First-principles data

## Ag3CsK2P2 (R-3m)
r2SCAN+rVV10 results
volume: 26.9 Å³ per atom

## Br6CuRb2Rh (Fm-3m)
r2SCAN+rVV10 results
volume: 26.9 Å³ per atom

## Ho5In3 (I4/mcm)
r2SCAN results
volume: 28.3 Å³ per atom

## P2S6Tl2 (Immm)
r2SCAN+rVV10 results
volume: 24.2 Å³ per atom
measured: volume 24.65 Å³/atom (diffraction)

## CdHgSe2 (C2/c)
r2SCAN+rVV10 results
volume: 26.0 Å³ per atom

## O4TiZr (P2/c)
PBE results
volume: 10.9 Å³ per atom

## C2FeGd (Amm2)
r2SCAN+rVV10 results
volume: 12.6 Å³ per atom

## CaNi3Sn2 (P-62m)
r2SCAN results
volume: 17.6 Å³ per atom

## double perovskite Ba2CdWO6 (Fm-3m)
r2SCAN+U results
volume: 14.6 Å³ per atom

## Br7Cs3V2 (Cmmm)
r2SCAN results
volume: 35.2 Å³ per atom

## As2K2Ni (Cmcm)
PBE results
volume: 28.3 Å³ per atom
measured: volume 26.32 Å³/atom (diffraction)

## HgGa2S4 (I-4)
HSEsol results
volume: 22.1 Å³ per atom
measured: volume 22.21 Å³/atom (diffraction)